DFT results

Formula, Space group, Method, High-frequency dielectric constant (HSE06), expt.
Au₂(SeO₃)₂(SeO₄), "Cmc2₁, orthorhombic", "HSE06, on the structure from r2SCAN+rVV10", 3.96, -
MgGeP2, I-42d, "HSE06, on the structure from r2SCAN+rVV10", 7.96, -
antifluorite K2O, Fm-3m, "HSE06, on the structure from r2SCAN+rVV10", 2.72, -
schiavinatoite (NbBO₄), -, "HSE06, on the structure from r2SCAN", 5.04, -
K₂WO₄ (dipotassium tungstate), "C2/m, monoclinic", "HSE06, on the structure from r2SCAN", 2.48, -
BaY2F8, C2/m, "HSE06, on the structure from r2SCAN", 2.37, -
YScO₃ (yttrium scandate), "Pnma, orthorhombic", "HSE06, on the structure from r2SCAN", 4.07, -
SnTe, Pnma, "HSE06, on the structure from r2SCAN+rVV10", 19.30, SnTe (Fm-3m): electronic permittivity 45
CrTiSbO₆, "P4₂nm, tetragonal", "HSE06, on the structure from r2SCAN+U", 4.89, -
Ba2AuScO4, P4/mmm, "HSE06, on the structure from r2SCAN", 4.20, -
Ba₂In₂O₅ (barium indate), "Ima2, orthorhombic", "HSE06, on the structure from r2SCAN+rVV10", 3.87, -
GeTe (germanium monotelluride), "Pnma, orthorhombic", "HSE06, on the structure from r2SCAN+rVV10", 16.85, GeTe (R3m): electronic permittivity 36 (295 K)
CsTa(PO4)2, C2/m, "HSE06, on the structure from r2SCAN", 2.67, -
Gd₂ZrO₅, "C2/c, monoclinic", "HSE06, on the structure from r2SCAN", 4.07, -
Be₂Si₂AsP₃, "C2, monoclinic", "HSE06, on the structure from r2SCANh", 8.58, -
Sb2TeSe2, R-3m, "HSE06, on the structure from r2SCAN+rVV10", 24.80, -